Simulation summary

crystal & space group & case & theory & remark & result & observed \\
\hline
wurtzite AlAs & P63mc & - & GFN1-xTB (tight binding) & - & C44 22.01 GPa; ν$_{VRH}$ 0.320; empirically estimated Vickers hardness 4.138 GPa; polycrystalline longitudinal sound velocity 5.155 km s⁻¹; transverse elastic wave velocity in the polycrystal 2.650 km s⁻¹; Debye temperature derived from elastic moduli 316.9 K & AlAs (F-43m): longitudinal speed of sound 5.7 km/s (approximate, derived from GaAs/AlAs superlattice line frequencies with elastic model, along growth axis, Raman folded acoustic phonons); AlAs (sphalerite, F-43m): microindentation hardness 5 GPa (50 g load), Debye temperature 417 K; AlAs (zincblende, F-43m): Poisson's ratio 0.3 \\
Zn2TeSe & P3m1 & - & Stillinger-Weber (force field) & - & C44 23.95 GPa; ν$_{VRH}$ 0.320; polycrystalline longitudinal sound velocity 4.558 km s⁻¹; transverse elastic wave velocity in the polycrystal 2.343 km s⁻¹; Debye temperature derived from elastic moduli 265.1 K & - \\
K4 O6 Sb1 Ta1 & P3, #143 & - & SevenNet-l3i5+D3(BJ) (machine-learned potential) & - & C44 6.14 GPa; ν$_{VRH}$ 0.323 & - \\
YAgMg intermetallic & P-62m, #189 & - & PET-MAD-S 1.6 (machine-learned potential) & - & C44 28.57 GPa; ν$_{VRH}$ 0.365; polycrystalline longitudinal sound velocity 3.646 km s⁻¹; transverse elastic wave velocity in the polycrystal 1.678 km s⁻¹; Debye temperature derived from elastic moduli 197.2 K & - \\
CsGeCl3 & R3m & - & MACE-MPA-0 (machine-learned potential) & - & C44 8.28 GPa; ν$_{VRH}$ 0.236; polycrystalline longitudinal sound velocity 2.435 km s⁻¹; transverse elastic wave velocity in the polycrystal 1.431 km s⁻¹; Debye temperature derived from elastic moduli 144.4 K & - \\
rock-salt vanadium mononitride & Fm-3m, #225 & - & PW91 & - & C44 128.3 GPa; ν$_{VRH}$ 0.284; polycrystalline longitudinal sound velocity 9.331 km s⁻¹; transverse elastic wave velocity in the polycrystal 5.128 km s⁻¹; Debye temperature derived from elastic moduli 824.9 K & Debye temperature 420 K (B1, calorimetric, computed per mole of metal atoms, not per mole of all atoms, low-temperature specific heat); VN (Fm-3m): C44 133 GPa (film, line-focus acoustic microscopy), Poisson's ratio 0.256 (film, VRH average of measured elastic constants) \\
L12 Pt$_{3}$In & - & - & PBE & - & C44 81.92 GPa; ν$_{VRH}$ 0.352; polycrystalline longitudinal sound velocity 4.019 km s⁻¹; transverse elastic wave velocity in the polycrystal 1.919 km s⁻¹; Debye temperature derived from elastic moduli 251.9 K & Debye temperature 272 K (Cu3Au type, calorimetric, extrapolated to 0 K) \\
CoNi2Cu2 & R3m & - & EAM (force field) & - & C44 61.99 GPa; ν$_{VRH}$ 0.292; polycrystalline longitudinal sound velocity 5.246 km s⁻¹; transverse elastic wave velocity in the polycrystal 2.842 km s⁻¹; Debye temperature derived from elastic moduli 421.0 K & - \\
Hf2Nb3N5 & I4/mmm & - & SevenNet-0 (machine-learned potential) & - & C44 68.29 GPa; ν$_{VRH}$ 0.344; polycrystalline longitudinal sound velocity 6.439 km s⁻¹; transverse elastic wave velocity in the polycrystal 3.144 km s⁻¹; Debye temperature derived from elastic moduli 467.4 K & - \\
C2 N1 Nb1 W2 & P3m1, #156 & - & PET-OMat-S (machine-learned potential) & - & C44 221.6 GPa & - \\
Li$_{6}$CdZn intermetallic & R-3m, #166 & - & MACE-MPA-0 (machine-learned potential) & - & C44 8.72 GPa; ν$_{VRH}$ 0.277; polycrystalline longitudinal sound velocity 3.466 km s⁻¹; transverse elastic wave velocity in the polycrystal 1.925 km s⁻¹; Debye temperature derived from elastic moduli 244.9 K & - \\
Sn2SeTe & P4/mmm & at 1.5 GPa & PET-OMat-S (machine-learned potential) & - & C44 8.87 GPa; ν$_{VRH}$ 0.318; polycrystalline longitudinal sound velocity 3.571 km s⁻¹; transverse elastic wave velocity in the polycrystal 1.846 km s⁻¹; Debye temperature derived from elastic moduli 199.1 K & - \\
MgSnN$_{2}$ (magnesium tin nitride) & P3m1, #156 & - & PET-MAD-S 1.6 (machine-learned potential) & - & C44 55.54 GPa; ν$_{VRH}$ 0.282; polycrystalline longitudinal sound velocity 6.477 km s⁻¹; transverse elastic wave velocity in the polycrystal 3.569 km s⁻¹; Debye temperature derived from elastic moduli 490.3 K & - \\
yttrium aluminum oxide Y$_{3}$AlO$_{6}$ & R3, #146 & - & SevenNet-0 (machine-learned potential) & - & C44 68.27 GPa; ν$_{VRH}$ 0.300; polycrystalline longitudinal sound velocity 6.772 km s⁻¹; transverse elastic wave velocity in the polycrystal 3.617 km s⁻¹; Debye temperature derived from elastic moduli 510.9 K & - \\
indium gallium phosphide In$_{3}$Ga$_{2}$P$_{5}$ & R3m, #160 & - & PET-OMat-S (machine-learned potential) & - & C44 31.77 GPa & - \\
LuMnNi$_{4}$In$_{2}$ intermetallic & R-3m, #166 & - & PET-OMat-S (machine-learned potential) & - & C44 22.24 GPa & - \\
MgGeO3 & R-3 & on the lattice of MgSnO3 & PET-MAD-S 1.6+D3(BJ) (machine-learned potential) & - & C44 47.53 GPa; ν$_{VRH}$ 0.214; polycrystalline longitudinal sound velocity 6.497 km s⁻¹; transverse elastic wave velocity in the polycrystal 3.918 km s⁻¹; Debye temperature derived from elastic moduli 576.8 K & unstrained MgGeO3 (ilmenite structure, R-3): longitudinal speed of sound 7.97 km/s (polycrystal), transverse speed of sound 4.21 km/s (polycrystal) \\
C2 Si1 Ta1 & R3m, #160 & - & PET-OMAD-S (machine-learned potential) & - & C44 55.85 GPa; ν$_{VRH}$ 0.312; polycrystalline longitudinal sound velocity 6.379 km s⁻¹; transverse elastic wave velocity in the polycrystal 3.337 km s⁻¹; Debye temperature derived from elastic moduli 482.9 K & - \\
NaMg14Ta & P-6m2 & - & MACE-MPA-0 (machine-learned potential) & - & C44 17.38 GPa & - \\
B1 In1 N1 P1 & P3m1, #156 & - & PBE & doubtful & C44 47.91 GPa; ν$_{VRH}$ 0.256; polycrystalline longitudinal sound velocity 6.659 km s⁻¹; transverse elastic wave velocity in the polycrystal 3.812 km s⁻¹; Debye temperature derived from elastic moduli 521.7 K & - \\
In2 N1 Sb1 & P-4m2, #115 & - & PBEsol & - & C44 13.06 GPa & - \\
Li4AsI & I4/mmm & - & PET-OMAD-S (machine-learned potential) & - & C44 6.01 GPa & - \\
W (tungsten) & - & - & TPSS & - & C44 160.0 GPa; ν$_{VRH}$ 0.284; polycrystalline longitudinal sound velocity 5.307 km s⁻¹; transverse elastic wave velocity in the polycrystal 2.914 km s⁻¹; Debye temperature derived from elastic moduli 383.8 K & C44 151.4 GPa (cubic, single crystal, 293 K), Poisson's ratio 0.27 (298 K, typical handbook value, wrought metal), longitudinal speed of sound 5.22 km/s (ultrasonic), transverse speed of sound 2.89 km/s (polycrystal, 295 K), Debye temperature 383 K (calorimetric, limit T to 0 K) \\
RuNi3GeSi3 & R3 & - & MACE-MPA-0 (machine-learned potential) & - & C44 69.27 GPa; ν$_{VRH}$ 0.336; polycrystalline longitudinal sound velocity 6.016 km s⁻¹; transverse elastic wave velocity in the polycrystal 2.992 km s⁻¹; Debye temperature derived from elastic moduli 435.4 K & - \\
cadmium mercury selenide CdHgSe$_{2}$ & P-4m2, #115 & - & RPBE & - & C44 17.87 GPa; ν$_{VRH}$ 0.358; polycrystalline longitudinal sound velocity 3.041 km s⁻¹; transverse elastic wave velocity in the polycrystal 1.431 km s⁻¹; Debye temperature derived from elastic moduli 151.3 K & - \\
C1 N1 Nb1 Ti1 & P3m1, #156 & - & PET-MAD-S 1.6 (machine-learned potential) & - & C44 85.46 GPa & - \\
I1 O2 Sb1 Th2 & P4mm, #99 & in the Th$_{2}$AsO$_{2}$I lattice & r2SCAN & - & C44 44.58 GPa; ν$_{VRH}$ 0.143; polycrystalline longitudinal sound velocity 2.962 km s⁻¹; transverse elastic wave velocity in the polycrystal 1.911 km s⁻¹; Debye temperature derived from elastic moduli 219.9 K & - \\
HgZnS2 & R3m & - & Stillinger-Weber (force field) & - & C44 23.25 GPa; ν$_{VRH}$ 0.353; polycrystalline longitudinal sound velocity 4.501 km s⁻¹; transverse elastic wave velocity in the polycrystal 2.144 km s⁻¹; Debye temperature derived from elastic moduli 255.1 K & - \\
B2 Te5 & I4/m, #87 & - & PET-OMAD-S (machine-learned potential) & - & C44 19.65 GPa; ν$_{VRH}$ 0.147; polycrystalline longitudinal sound velocity 3.292 km s⁻¹; transverse elastic wave velocity in the polycrystal 2.117 km s⁻¹; Debye temperature derived from elastic moduli 235.3 K & - \\
silver tantalum niobium oxide Ag$_{2}$TaNbO$_{6}$ & R-3, #148 & - & SevenNet-l3i5 (machine-learned potential) & - & C44 59.34 GPa; ν$_{VRH}$ 0.339; polycrystalline longitudinal sound velocity 5.658 km s⁻¹; transverse elastic wave velocity in the polycrystal 2.790 km s⁻¹; Debye temperature derived from elastic moduli 401.1 K & - \\
indium gallium aluminum nitride In$_{3}$GaAl$_{2}$N$_{6}$ & P3m1, #156 & ordering with P3m1 symmetry, 12% of pairs unlike & PET-OMat-S (machine-learned potential) & - & C44 63.36 GPa; maximum zone-centre phonon frequency ω$_{max}$ of the modelled cell 763.4 cm⁻¹; energy difference ΔE with respect to the P3m1 arrangement having 25% dissimilar-atom pairs -3.187 meV atom⁻¹ & - \\
tantalum niobium vanadium nitride TaNbVN$_{3}$ & P3m1, #156 & - & PET-OMat-S (machine-learned potential) & - & C44 182.7 GPa; ν$_{VRH}$ 0.228; polycrystalline longitudinal sound velocity 7.814 km s⁻¹; transverse elastic wave velocity in the polycrystal 4.640 km s⁻¹; Debye temperature derived from elastic moduli 703.5 K & - \\